First-principles data

rock-salt GdN, (110) in-plane biaxial strain of +0.5% by PBE => highest spin magnetic moment among all atomic sites 6.804 Bohr magnetons, ΔE vs. the undeformed cell 0.657 meV per atom, average in-plane normal stress (+ tensile, − compressive) 1.599 GPa [measured: GdN (Fm-3m): ordered moment 7 μB (film, 79.4 nm, for Gd, SQUID saturation magnetisation)]
WMoN in R3m, at 1.5 GPa by PBEsol => calculated VBM–CBM gap 0.00 eV
SnGeSb₈S₁₄ in P2/m, No. 10 by LDA => cell volume per atom 22.4 A^3/atom
BPO₄ in I222, No. 23, uniaxial ε_[100] = +3%, ε⊥ = 0 by PBE+D3(BJ) => conduction-band effective mass 0.59 m0
rock-salt GeSe in Fm3̄m, No. 225 by PBEsol => B0 68 GPa [measured: GeSe (Pnma): bulk modulus 37.9 GPa]
SnSi3C2Ge2 in Amm2 by PET-OMAD-S (machine-learned potential) (remark: without LO-TO splitting) => highest optical phonon frequency at Γ 721 cm^-1
BiVO₄ in Cmmm, No. 65 by MACE-MPA-0 (machine-learned potential) (remark: doubtful: it relaxed to a cell whose proportions differ from the given one's by over 8%) => B0 164 GPa [measured: BiVO4 (C2/c): bulk modulus 150 GPa]
InGa2As3 in P3m1 by PBEsol => mass per unit volume 5.403 g/cm^3, mean nearest-neighbour distance 2.479 Å, a-axis length 4.104 Å, unit-cell edge length c 10.09 Å, mean As-site bond distance (CN = 4) 2.518 Å
In₅GaAs₂P₄ in P1, No. 1, uniaxially strained by -2% along [010] by PBEsol => conduction-band effective mass 0.04 m0
CaHfAu₁₀ in P6/mmm, No. 191 by revTPSS (remark: doubtful: it includes the strain energy of another functional's geometry) => heat of formation -0.11 eV per atom
Cu₃TaAs₂I₂ in Cmm2, No. 35 by PBE => harmonic mean of the directional hole effective masses 0.424 m0
AgAlOSe in Pmm2, No. 25 by MACE-MPA-0 (machine-learned potential) (remark: doubtful: it includes the strain energy of another functional's geometry) => heat of formation -0.94 eV per atom
Ti₃TaNb₄Ru₈ in P4mm, No. 99, at a pressure of 16 GPa by LDA (VWN) => N(E) within ~0.4 eV of EF 0.741 states/eV per atom
PbCdSe₂ in P3m1, No. 156 by HSE06 => calculated VBM–CBM gap 1.60 eV
wurtzite AlSb by PBEsol (remark: doubtful) => mean clamped-ion dielectric constant 11.68, mean long-wavelength refractive index 3.418 [measured: AlSb (F-43m): refractive index 3.1 (at 10000 nm, 300 K, transmission and reflectance); AlSb (zincblende, F-43m): electronic permittivity 10.24 (from refractive index)]
La2Ag4TlCd in P4/mmm by PBE => heat of formation -0.27 eV per atom